First-principles data

PBEsol predicts that TaWIr6 (space group P-6m2) (biaxial ε_∥ = +2%, (0001) plane) has a theoretical E_gap of 0.00 eV.
SevenNet-0 (machine-learned potential) predicts that CoPdSi (space group P4/nmm) has an elastic constant C44 of 32.55 GPa, a ν (Hill average) of 0.397, a longitudinal wave speed c_L in a polycrystal of 5.333 km/s, a transverse wave speed c_T in a polycrystalline solid of 2.204 km/s and a θ_D^el of 317.1 K.
PBEsol predicts that MnFe8Co3Ni4 (space group P4mm) (remark: doubtful) has an electronic DOS in a window of about ±0.4 eV centered on the Fermi energy of 1.222 states/eV per atom, a spin polarization P close to the Fermi level of -7.76 % and a highest spin magnetic moment among all atomic sites of 2.547 μB.
r2SCAN predicts that RuRh8 (space group I4/mmm) (biaxial ε_∥ = -2%, (001) plane) has a cell volume per atom of 13.4 Å3/atom.
EAM (force field) predicts that W7Ni (space group Im-3m) (remark: without LO-TO splitting) has a top zone-centre optical mode of 245 1/cm.
HSE06 gives SrEu4Ag5 (space group P4/mmm) (in the SrCa4Ag5 lattice) a spin polarization P close to the Fermi level of 17.74 % and a highest spin magnetic moment among all atomic sites of 7.137 μB.
rVV10 gives XeC2O4F2 (space group C2/m) a G_VRH of 4.33 GPa, a Young's modulus E in the Hill approximation of 11.56 GPa and a ν (Hill average) of 0.333.
PBEsol gives NaLaHf2O6 (space group R3) a ΔE_f of -3.37 eV per atom.
RPA@PBEsol predicts that Fe2Ni (space group Immm) (remark: doubtful: it includes the strain energy of another functional's geometry) has a ΔE_f of -0.01 eV per atom.
HSE06 predicts that BaCaBi (space group P4/nmm) (on the lattice of BaCaSb) has a theoretical E_gap of 0.00 eV.
rev-vdW-DF2 predicts that InScN2 (space group P-3m1) has an elastic constant C13 of 97.19 GPa, an elastic constant C33 of 222.6 GPa, an elastic constant C44 of 95.22 GPa, a ν (Hill average) of 0.324, a longitudinal wave speed c_L in a polycrystal of 6.426 km/s and a transverse wave speed c_T in a polycrystalline solid of 3.278 km/s.
r2SCAN predicts that SrTaNO2 (space group Pmc2_1) (uniaxial strain ε = -1% along [010]) has a cell volume per atom of 13.2 Å3/atom.
vdW-DF-C09 gives KLiCrO4 (space group I-4) (biaxial ε_∥ = -1%, (001) plane) (remark: doubtful) an electron band mass of 5.16 m_e.
SOGGA predicts that CrPtF6 (space group P-1) (spins ferromagnetic) has a net spin moment of 0.25 μB per atom.
LDA (VWN) predicts that CuAu-type NiPt (+4.5% shear deformation between [001] and [100]) has a net spin moment of 0.42 μB per atom. When unstrained NiPt (disordered, Fm-3m) is measured, the saturation moment per atom is 0.25 μB (disordered, vibrating sample magnetometer).
PBEsol+D3(BJ) gives α-CF4 (under an applied pressure of 2 GPa) an electron band mass of 0.95 m_e.
rev-vdW-DF2 predicts that WSn2S4Se2 (space group C2/m) has a ΔE_f of -0.42 eV per atom.
EAM (force field) predicts that PtAu4Mg4 (space group I4/mmm) (remark: doubtful: it relaxed to a cell whose proportions differ from the given one's by over 8%) has a lowest Γ-point phonon frequency excluding acoustic modes (imaginary reported as negative) of 25.98 1/cm.
LDA gives SrTaO3 (space group I4/mcm) an electronic DOS in a window of about ±0.2 eV centered on the Fermi energy of 0.244 states/eV per atom.
PBEsol predicts that Ta3PdNi2 (space group P4/mmm) has a K_0 of 227 GPa.
HSE06 gives Ca2CrP3 (space group P-1) (biaxial ε_∥ = -3%, (001) plane) a theoretical E_gap of 0.00 eV.
r2SCAN+rVV10 gives C10H22MnN4O16P4 (space group P-1) (under an applied pressure of 5 GPa) a cell length a of 6.839 Å, a b-axis length of 8.441 Å, a c-axis lattice parameter of 8.660 Å, a crystallographic density D_x of 2.310 g/cm3, an average nearest-neighbor distance of 1.175 Å and a shortest P–X distance (X in the first shell) of 1.494 Å. Measurements on C10H22MnN4O16P4 (P-1) find a = 7.441, b = 8.566, c = 9.68 Å (single crystal, 153 K, single-crystal X-ray diffraction, on the paper's own axes).
MACE-MPA-0 (machine-learned potential) predicts that β-tin Si has a total energy with respect to the P6/mmm structure of -24.54 meV atom⁻¹.
r2SCAN gives β-Cr2N (space group P-31m) (under an applied pressure of 16 GPa) a cell length a of 4.689 Å, a c-axis lattice parameter of 4.321 Å, a crystallographic density D_x of 7.146 g/cm3, an average nearest-neighbor distance of 1.887 Å, a shortest N–X distance (X in the first shell) of 1.880 Å and a maximum distance from N to its first-shell neighbors of 1.910 Å. As measured, Cr2N (P-31m) at ambient pressure has a density of 6.51 g/cm³ (X-ray density). As measured, Cr2N (hexagonal, P-31m) at ambient pressure has a = 4.76, c = 4.438 Å.
PBEsol predicts that La2FeNiO6 (space group R-3) (remark: doubtful: the cells may be in different spin or electronic states, so their differences needn't come from the stated change) has a R(589 nm) of 25.24 %, a 589 nm refractive index of 1.718, an optical constant k at λ = 589 nm of 1.343, a 193 nm refractive index of 2.124 and an optical constant k at λ = 193 nm of 1.246.
MACE-MPA-0+D3(BJ) (machine-learned potential) predicts that cubic NaTaO3 (space group Pm-3m) has a total energy with respect to the Fd-3m structure of -97.85 meV atom⁻¹.
MACE-MPA-0 (machine-learned potential) predicts that CuInSn (space group P4mm) (under an applied pressure of 4 GPa) has a cell volume per atom of 20.4 Å3/atom.
r2SCAN predicts that ZrTi2NbN4 (space group R3m) has a crystallographic density D_x of 6.665 g/cm3, an average nearest-neighbor distance of 2.168 Å, a cell length a of 3.087 Å, a c-axis lattice parameter of 30.42 Å and an average distance from the Zr site to its 6 nearest neighbors of 2.251 Å.
HSE06 predicts that Ag6TaNbS8 (space group P-4m2) has a theoretical E_gap of 2.69 eV.
HSE06 gives NaSbSe2 (space group C2/c) a theoretical E_gap of 1.15 eV. In experiments on NaSbSe2 (Fm-3m), the band gap is 1.3 eV (298 K, approximate).
M05 gives high-temperature BaSiO3 (biaxial ε_∥ = -2.4%, (100) plane) a theoretical E_g (direct) of 7.897 eV.
HSE12 predicts that IrNiFe2Ag3 (space group Cm) has a theoretical E_gap of 0.00 eV.